Computed values

C7H6BrN3O4S2 (P1) by rVV10 (remark: doubtful: the cell isn't fully relaxed) → volume 11.5 Å³/atom
platinum iridium germanide (PtIr2Ge4) (R-3m) by r2SCAN+rVV10 → volume 16.7 Å³/atom
chalcopyrite copper gallium sulfide by DFT (r2SCAN) → volume 18.8 Å³/atom [experiment: volume = 18.75 Å³/atom (diffraction)]
VRu3 (I4/mmm) by DFT-PBEsol → volume 13.3 Å³/atom
MgLa2Cu3Al4 intermetallic (P-4m2), -2.4% equibiaxial strain in (100) by hybrid DFT (HSE06) → volume 19.6 Å³/atom
C32H34N2O2S2 (P-1) by PET-OMat-S+D3(BJ) (machine-learned potential) → volume 9.1 Å³/atom [experiment: volume = 9.44 Å³/atom (173 K, diffraction)]
Ba2GaO3Br (P4/nmm) by DFT (r2SCAN) → volume 18.9 Å³/atom
Rb2MgH4 (I4/mmm) by DFT (r2SCAN) → volume 17.3 Å³/atom
YPtPdIn (P63mc) by DFT-PBEsol → volume 19.7 Å³/atom
ordered Zr0.5Ti0.5O2 (P-42_1m), +2% uniaxial strain parallel to [001] by rigid-ion Morse (force field) → volume 11.7 Å³/atom
ordered FeAl1.5Ga0.5 (C2) by PET-OMat-S (machine-learned potential) → volume 13.0 Å³/atom
UCo2Ni2Sn (Imm2), +3.6% biaxial strain in the (100) plane by DFT-PBEsol → volume 14.1 Å³/atom
SbCl5 (P21/c) by rVV10 → volume 27.0 Å³/atom [experiment: volume = 27.27 Å³/atom (diffraction)]
ordered Hf0.5Ti0.5S2 (C2/m) by BEEF-vdW → volume 22.6 Å³/atom
LaZnGe (P63/mmc) by rev-vdW-DF2 → volume 23.4 Å³/atom
SrNiCuAu (Pm) by DFT (LDA) → volume 19.7 Å³/atom
BaSrSc4O8 (P-31m) by SevenNet-l3i5 (machine-learned potential) → volume 17.1 Å³/atom
TiPtS2Se2 (P-3m1), -2.25% biaxial strain in the (11-20) plane by BEEF-vdW → volume 22.3 Å³/atom
titanium cadmium chloride (Ti2CdCl4) (C2/m) by PET-OMat-S (machine-learned potential) → volume 27.3 Å³/atom
NiAs-type magnesium telluride (P6_3/mmc) by DFT (r2SCAN) → volume 26.3 Å³/atom [experiment: MgTe (P63mc): volume = 33.00 Å³/atom (diffraction)]
Rb2SBr4 (I4/mmm) by MACE-MPA-0+D3(BJ) (machine-learned potential) → volume 37.5 Å³/atom
Ru6CoIr intermetallic (Pm-3) by MACE-MPA-0 (machine-learned potential) → volume 14.1 Å³/atom
Cr4Zn2CS (P-3m1) by DFT (r2SCAN) (remark: not the ground state; doubtful: it relaxed to a cell whose proportions differ from the given one's by over 8%) → volume 13.2 Å³/atom
scheelite lutetium orthovanadate, -3.6% equibiaxial strain in (110) by DFT-PBEsol → volume 10.8 Å³/atom [experiment: unstrained LuVO4 (I41/amd): volume = 12.80 Å³/atom (298 K, diffraction)]